Computed values

orthorhombic In3B2P3As2 (space group Imm2)
functional: DFT (r2SCAN)
density: 4.957 g/cm³
mean distance to the nearest neighbour: 2.298 Å
lattice constant a: 3.765 Å
lattice constant b: 3.767 Å
lattice constant c: 28.75 Å
mean distance from the B site to its 4 nearest neighbours: 2.170 Å

EuLa2O4I (space group P4/mmm)
functional: DFT (PBEsol)
density: 6.579 g/cm³
mean distance to the nearest neighbour: 2.473 Å
lattice constant a: 4.051 Å
lattice constant c: 9.545 Å
mean distance from the La site to its 4 nearest neighbours: 2.270 Å

monoclinic Ba3CaZn4Ge4 (space group C2/m)
functional: DFT (r2SCAN)
density: 5.300 g/cm³
mean distance to the nearest neighbour: 2.813 Å
lattice constant a: 20.35 Å
lattice constant b: 4.380 Å
lattice constant c: 7.610 Å
β of the conventional cell: 111.9 °

CrVO4-type indium(III) phosphate (space group Cmcm)
functional: DFT (r2SCAN)
density: 4.745 g/cm³
mean distance to the nearest neighbour: 1.628 Å
lattice constant a: 6.588 Å
lattice constant b: 6.952 Å
lattice constant c: 6.412 Å
mean distance from the In site to its 8 nearest neighbours: 2.419 Å
measured: density 4.9 g/cm³, a = 5.308, b = 7.851, c = 6.767 Å (diffraction, on the paper's own axes)

hexagonal ordered LuCl1.5I1.5 (space group P-6)
functional: DFT (PBEsol)
density: 5.344 g/cm³
mean distance to the nearest neighbour: 2.802 Å
lattice constant a: 8.964 Å
lattice constant c: 3.738 Å
mean distance from the Lu site to its 9 nearest neighbours: 3.123 Å

TiTaMoRu3 (space group P3m1)
functional: DFT (r2SCAN)
density: 11.59 g/cm³
mean distance to the nearest neighbour: 2.624 Å
lattice constant a: 4.362 Å
lattice constant c: 5.460 Å
mean distance from the Mo site to its 14 nearest neighbours: 2.871 Å

tetragonal CoRh2Zn (space group P4/mmm)
functional: DFT (PBEsol)
density: 10.71 g/cm³
mean distance to the nearest neighbour: 2.553 Å
lattice constant a: 4.229 Å
lattice constant c: 2.861 Å
mean distance from the Co site to its 12 nearest neighbours: 2.677 Å

cubic VMo (space group Pm-3m)
functional: DFT (r2SCAN)
density: 8.508 g/cm³
mean distance to the nearest neighbour: 2.651 Å
mean distance from Mo to its 8 nearest neighbours: 2.651 Å
mean distance from V to its 8 nearest neighbours: 2.651 Å

hexagonal SrPt3Ag2 (space group P6/mmm)
functional: DFT (r2SCAN)
density: 12.61 g/cm³
mean distance to the nearest neighbour: 2.812 Å
lattice constant a: 5.465 Å
lattice constant c: 4.525 Å
mean distance from the Pt site to its 8 nearest neighbours: 2.746 Å

tetragonal SrSc3Zn2 (space group P4/mmm)
functional: DFT (r2SCAN)
density: 4.064 g/cm³
mean distance to the nearest neighbour: 2.972 Å
lattice constant a: 3.377 Å
lattice constant c: 12.66 Å
mean distance from the Sc site to its first shell of neighbours: 3.014 Å

monoclinic AlLa2 (space group C2/c)
functional: DFT (PBEsol)
density: 6.079 g/cm³
mean distance to the nearest neighbour: 3.232 Å
lattice constant a: 9.933 Å
lattice constant b: 5.772 Å
lattice constant c: 7.381 Å
β of the conventional cell: 128.1 °

orthorhombic SnPb2SiO8 (space group Cmmm)
functional: DFT (r2SCAN)
density: 8.069 g/cm³
mean distance to the nearest neighbour: 1.920 Å
lattice constant a: 6.677 Å
lattice constant b: 6.722 Å
lattice constant c: 6.321 Å
mean distance from the Pb site to its 6 nearest neighbours: 2.150 Å

Ta3W2Ru (space group Cmm2)
functional: DFT (r2SCAN)
density: 17.00 g/cm³
mean distance to the nearest neighbour: 2.693 Å
lattice constant a: 3.212 Å
lattice constant b: 4.623 Å
lattice constant c: 13.31 Å
mean distance from the Ru site to its 8 nearest neighbours: 2.738 Å

cubic MnNi3S4 (space group P-43m), biaxially strained by -1.5% in the (110) plane
functional: DFT (r2SCAN)
density: 4.555 g/cm³
mean distance to the nearest neighbour: 2.154 Å
shortest distance from Mn to its first shell of neighbours: 2.140 Å
longest distance from Mn to its first shell of neighbours: 2.142 Å
strain normal to the (110) plane: 1.347 %

HfGe5N8 (space group I-4)
functional: DFT (r2SCAN)
density: 6.482 g/cm³
mean distance to the nearest neighbour: 1.855 Å
lattice constant a: 6.956 Å
lattice constant c: 6.922 Å
mean distance from Hf to its 8 nearest neighbours: 2.626 Å
mean distance from Ge to its 8 nearest neighbours: 2.533 Å

hexagonal ScTa2Zn6 (space group P6/mmm)
functional: DFT (r2SCAN)
density: 9.507 g/cm³
mean distance to the nearest neighbour: 2.565 Å
lattice constant a: 7.354 Å
lattice constant c: 2.980 Å
mean distance from the Ta site to its 14 nearest neighbours: 2.878 Å

monoclinic Sn3Se4TeS (space group Cm)
functional: r2SCAN+rVV10
density: 5.689 g/cm³
mean distance to the nearest neighbour: 2.679 Å
lattice constant a: 6.665 Å
lattice constant b: 11.54 Å
lattice constant c: 6.310 Å
β of the conventional cell: 90.64 °

tetragonal CsRbHgGeSe4 (space group I-4)
functional: DFT (r2SCAN)
density: 4.955 g/cm³
mean distance to the nearest neighbour: 2.720 Å
lattice constant a: 7.970 Å
lattice constant c: 8.519 Å
mean distance from Rb to its 4 nearest neighbours: 3.699 Å
mean distance from Cs to its 4 nearest neighbours: 3.483 Å

monoclinic ordered LiTe0.5S0.5 (space group Cm)
functional: DFT (r2SCAN)
density: 3.077 g/cm³
mean distance to the nearest neighbour: 2.465 Å
mean distance from S to its nearest neighbour: 2.457 Å
mean distance from Te to its nearest neighbour: 2.488 Å

trigonal TaWN (space group P31m)
functional: DFT (r2SCAN)
density: 16.40 g/cm³
mean distance to the nearest neighbour: 2.087 Å
lattice constant a: 5.202 Å
lattice constant c: 4.909 Å
mean distance from the W site to its 3 nearest neighbours: 2.093 Å

tetragonal Li2NaAuO (space group P4/mmm)
functional: hybrid DFT (HSE06)
density: 5.634 g/cm³
mean distance to the nearest neighbour: 2.222 Å
lattice constant a: 3.980 Å
lattice constant c: 4.649 Å
mean distance from the Li site to its 2 nearest neighbours: 1.990 Å

ZrNiSn (space group P63mc)
functional: DFT (r2SCAN)
density: 8.046 g/cm³
mean distance to the nearest neighbour: 2.631 Å
lattice constant a: 4.310 Å
lattice constant c: 6.893 Å
mean distance from the Ni site to its 7 nearest neighbours: 2.645 Å
measured: ZrNiSn (MgAgAs type, F-43m): density 7.81 g/cm³ (X-ray density, X-ray powder diffraction)

tetragonal Ti4TaC4 (space group I4/m)
functional: DFT (r2SCAN)
density: 6.782 g/cm³
mean distance to the nearest neighbour: 2.073 Å
lattice constant a: 6.917 Å
lattice constant c: 4.304 Å
mean distance from the Ta site to its 4 nearest neighbours: 2.173 Å

tetragonal WNi2Au (space group P4/mmm)
functional: DFT (r2SCAN)
density: 15.29 g/cm³
mean distance to the nearest neighbour: 2.623 Å
lattice constant a: 2.711 Å
lattice constant c: 7.360 Å
mean distance from the Au site to its 12 nearest neighbours: 2.718 Å